Computed values

We ran DFT (PBEsol) on fluorite-type nickel disilicide and found that its electrical resistivity at 300 K is 11.0 μΩ-cm. When it is measured, the resistivity is 50 μΩ cm (approximate value, silicide formed at 750 C). When Bi3Se4 (R-3m) is calculated with DFT (r2SCAN), the calculated band gap is 0.00 eV. When CrSiTe3 (P-31m) is calculated with r2SCAN+rVV10, the cell volume per atom is 28.3 Å^3/atom. We ran DFT (r2SCAN) on ZrCuGe (P63/mmc) and found that its ΔH$_{f}$ is -0.59 eV atom⁻¹. When Pb2CdF6 (P-3m1) is calculated with DFT (r2SCAN), the ε$_{s}$ is 19.6. We ran DFT (PBEsol) on Ca4Rh3H12 (Im-3m) and found that its electrical resistivity at 300 K is 3.9 μΩ-cm. When magnesium indium selenide (I$\bar{4}$) is calculated with r2SCAN+rVV10 (remark: without LO-TO splitting), the highest optical phonon frequency at Γ is 295 cm^-1. We ran Boltzmann equation in PET-MAD, on a structure that the potential relaxed and DFT didn't on SrZrN$_{2}$ (R$\bar{3}$m) (temperature: 300) and found that its MLIP-BTE fraction of phonon thermal conductivity arising from intermode tunneling at 300 K is 5 %, its proportion of heat-carrying phonon scattering due to 4-phonon interactions at 300 K (Peierls-Boltzmann equation, machine-learning force field) is 16 % and its Λ$_{50}$ at 300 K (phonon BTE, MLIP) is 11.8 nm. We ran r2SCAN+rVV10 on Na2MgZnP2 (Ibam) and found that its ΔH$_{f}$ is -0.64 eV atom⁻¹. When Li$_{15}$Cu$_{8}$Ge$_{6}$ (R$\bar{3}$m) (wavelength: 633, thickness: 10) is calculated with r2SCAN, for the best-conducting or the mean polarisation, the energy of the lowest-lying plasmon mode for the most conducting or the mean polarization is 2.55 eV. We ran DFT (r2SCAN) on RhIr (C2/m) and found that its ΔH$_{f}$ is -0.03 eV atom⁻¹. When PtAlO$_{2}$ (P6$_{3}$/mmc) is calculated with r2SCAN, for the best-conducting or the mean polarisation, the energy of the lowest-lying plasmon mode for the most conducting or the mean polarization is 5.35 eV. We ran DFT (r2SCAN) on neodymium dititanate (P$\bar{1}$) and found that its cell volume per atom is 12.4 Å^3/atom. Measurements on Nd2Ti2O7 (P21) find a volume of 12.25 Å³/atom (diffraction). When Sr$_{4}$Ga$_{3}$Al$_{3}$O$_{13}$ (P$\bar{4}$3n) is calculated with DFT (r2SCAN), the cell volume per atom is 16.7 Å^3/atom. When RbAuO2 (Cmcm) is calculated with DFT (r2SCAN), the density is 6.03 g/cm³, the energy relative to the most stable decomposition products is -116 meV/atom and the cohesive energy (E$_{coh}$) is 3.35 eV atom⁻¹. In the lab, it shows a density of 6.2 g/cm³ (KCuO2 type, X-ray diffraction). We ran DFT (r2SCAN) on Si$_{4}$BC$_{5}$ (I$\bar{4}$) and found that its ΔH$_{f}$ is -0.06 eV atom⁻¹.